Simulation summary

Ga4AlP4Sb (No. 44), ε_biax = -3% in the (001) plane by DFT (PBEsol) -> mean atomic volume 21 Å3/atom
In2Al2GaN4As (No. 44) by DFT (PBEsol) -> mean atomic volume 14 Å3/atom
beta-Sn (I41/amd), +1% uniaxial strain along [100] by GFN1-xTB (tight binding) (remark: doubtful) -> mean atomic volume 22 Å3/atom; vs experiment: unstrained Sn (I41/amd): volume = 27.05 Å³/atom (diffraction)
Sr4Cd3AgIn4 (Pm) by DFT (PBEsol) -> mean atomic volume 28 Å3/atom
tantalum monoxide (No. 129) by DFT (PBEsol) -> mean atomic volume 11 Å3/atom; vs experiment: TaO (Fm-3m): volume = 10.81 Å³/atom (diffraction)
Rb2PdCd2Cl8 (rubidium palladium cadmium chloride) (No. 12) by mBEEF -> mean atomic volume 29 Å3/atom
Sb2GeS (I-42d) by PET-MAD-S 1.6 (machine-learned potential) -> mean atomic volume 30 Å3/atom
InGa2N2As (No. 156) by vdW-DF-cx -> mean atomic volume 17 Å3/atom